Task: estimate the PET-OMat-S (machine-learned potential) result for BCuTi [Cmcm].
Answer: Debye temperature from elastic constants 681.4 K

Task: estimate the rVV10 result for powellite (CaMoO4).
Answer: Debye temperature from elastic constants 431.8 K
As measured, it has a Debye temperature of 432.8 K (298 K, from elastic constants, Hill average from single-crystal elastic constants, ultrasonic pulse).

Task: estimate the PET-OMAD-S (machine-learned potential) result for Al2InP2Sb [Cm].
Answer: Debye temperature from elastic constants 324.0 K

Q: What does GGA-PBEsol give for S2ScSr [R-3m] (in the unit cell of CaScS2)?
A: The Debye temperature from elastic constants is 467.0 K.

Task: estimate the GGA-PBEsol result for AgAl2Pd6 [Fmmm] (in the unit cell of Pd6CuAl2).
Answer: Debye temperature from elastic constants 338.8 K

Task: estimate the vdW-DF-cx result for Cs4HgP2 [R-3m].
Answer: Debye temperature from elastic constants 114.9 K

Q: What does r²SCAN give for C11b Ge2Mo?
A: The Debye temperature from elastic constants is 537.0 K.

Task: estimate the r²SCAN result for kesterite-type Cu2GeS4Zn.
Answer: Debye temperature from elastic constants 367.5 K
Experiment gives Cu2GeS4Zn (I-42m) a Debye temperature of 340 K (polycrystal, from elastic constants, from ultrasonic pulse-echo speeds of sound).

Q: What does GGA-PBEsol give for LaAuO3 [Ama2]?
A: The Debye temperature from elastic constants is 327.0 K and the direction-averaged hole mass mh (harmonic mean) is 1.659 m_0.

Task: estimate the GGA-PBEsol result for Cs2FeSe2 [Ibam].
Answer: Debye temperature from elastic constants 128.7 K

Q: What does r²SCAN give for Ir2Nb3Zr3 [Pmm2]?
A: The Debye temperature from elastic constants is 307.4 K.

Q: What does PET-MAD-S 1.6 (machine-learned potential) give for AlIn7P8 [Amm2]?
A: The Debye temperature from elastic constants is 302.5 K.

Task: estimate the GGA-PBEsol result for Hf2ZrNi4Ge2Si2 [Immm].
Answer: Debye temperature from elastic constants 471.0 K

Task: estimate the r²SCAN result for gamma-Ge4O9Pb.
Answer: Debye temperature from elastic constants 416.2 K

Task: estimate the r²SCAN result for Ag4Sb [C2/m].
Answer: Debye temperature from elastic constants 177.1 K

Task: estimate the r²SCAN result for Nb3Ta2W3 [Immm].
Answer: Debye temperature from elastic constants 277.9 K

Q: What does GGA-PBEsol give for AsKNaRb [P6_3mc]?
A: The Debye temperature from elastic constants is 190.7 K.

Q: What does AM05 give for GeHfO4 [I-4m2]?
A: The Debye temperature from elastic constants is 428.1 K.

Task: estimate the GGA-PBEsol result for BaC2 [C2/c].
Answer: Debye temperature from elastic constants 174.6 K

Task: estimate the r²SCAN result for Ag2AuAl [P4/mmm].
Answer: Debye temperature from elastic constants 220.4 K

Q: What does GGA-PBEsol give for chalcopyrite-type CuN2P?
A: The Debye temperature from elastic constants is 693.0 K.

Q: What does GGA-PBEsol give for CCo2 [Pbcn] (in the unit cell of Co2N)?
A: The Debye temperature from elastic constants is 563.9 K.

Task: estimate the PET-OMAD-S (machine-learned potential) result for Al7As6GaP2 [Pm].
Answer: Debye temperature from elastic constants 378.7 K

Task: estimate the HISS result for La3MgO [Pmmm].
Answer: Debye temperature from elastic constants 247.5 K